First-principles data

rev-vdW-DF2 predicts that As₂Se₃ [R3̄m, No. 166] has a cell volume per atom of 23.2 Å^3/atom. As measured, As2Se3 (P21/c) has a volume of 25.62 Å³/atom (diffraction). DD-r2SCANH with spin-orbit coupling predicts that AuNa₃Te₂ [Ibam, No. 72] has a theoretical band gap of 3.43 eV. r2SCAN+rVV10 predicts that YNi5 [P6/mmm] has a cell volume per atom of 13.1 Å^3/atom. In the lab, YNi5 (P6/mmm) shows a volume of 13.58 Å³/atom (diffraction). DFT (r2SCAN) predicts that BaFe4Sb12 [Im-3] has a mass per unit volume of 7.64 g/cc, an E_compound − E_competing phases of 49 meV/atom, a cohesion energy of 3.13 eV per atom and a DOS at EF of 0.33 per eV per atom. r2SCAN+rVV10 predicts that TlNi [P6/mmm, No. 191] has a maximum plasma frequency over all directions of 7.48 eV and a largest minus smallest principal plasma frequency of 4.42 eV. r2SCAN+rVV10 predicts that InCaSrN [P4/nmm, No. 129] has a solar absorptance of a flat surface of 47 %, a plasmonic quality factor −ε1/ε2 at 1064 nm of 0.00, a reflectivity at 1064 nm of 53 %, a daylight transmittance at a film thickness of 10 nm of 24 %, a polarised reflectance contrast ΔR at 1064 nm of 18 points and a ratio of the second-largest to the largest principal plasma energy of 1. r2SCAN, for the best-conducting or the mean polarisation predicts that kagome SnCo has a lowest plasmon energy ħω_p (highest-conductivity or averaged polarization) of 15.88 eV. DFT (PBEsol) gives Al₅CoTi [P4/mmm, No. 123] an e-ph-limited resistivity at room temperature, minimised over current direction of 10.77 micro-ohm cm, a ratio of the largest to the smallest principal resistivity of 1.47, a phonon contribution to the electrical resistivity at 77 K (Ziman formula) of 1.16 micro-ohm cm, a temperature coefficient of the phonon-limited resistivity at room temperature of 0.40 % per K, a Drude transport lifetime τtr at room temperature of 19.9 fs and a Drude plasma frequency ωp from PBEsol of 4.52 eV. PET-OMat, anharmonic (SCPH), static frequency at 300 K, on a structure that the potential relaxed and DFT didn't gives SrBePF [P4/nmm] (temperature: 300) a lowest static optical phonon frequency at Γ (SCPH, ML potential, 300 K) of 103 cm⁻¹. an optimally tuned hybrid (PBE-based) gives V₂SrTl₄O₈ [I4₁/a, No. 88] a tuned fraction of short-range exact exchange of 19.5 % and a spread of the Wannier function used for tuning of 4.46 Å². r2SCAN+rVV10 gives Sn₄AgRb₃ [Pmmn, No. 59] a cell volume per atom of 38.7 Å^3/atom. DFT (r2SCAN) predicts that Hg₃TiLi₂ [P4/mmm, No. 123] has a cell volume per atom of 17.8 Å^3/atom. hybrid DFT (HSE06) predicts that Sb₂S₃ [Pnma, No. 62] has a theoretical minimum vertical gap between the valence and conduction bands of 1.82 eV and a bandgap calculated with spin–orbit coupling (SOC) of 1.69 eV. When Sb2S3 (stibnite, Pnma) is measured, the band gap is 1.72 eV. an optimally tuned hybrid with spin-orbit coupling gives CsCuZrS3 [Cmcm] a theoretical band gap of 1.70 eV. In experiments on it, the band gap is 1.42 eV (diffuse reflectance). DFT (r2SCAN) gives NaGe₂N₃ [Cmc2₁, No. 36] a mass per unit volume of 4.78 g/cc and a cohesion energy of 4.21 eV per atom. DFT (r2SCAN) predicts that RbNaMg2F6 [Cmcm] has a formation energy per atom of -3.50 eV per atom.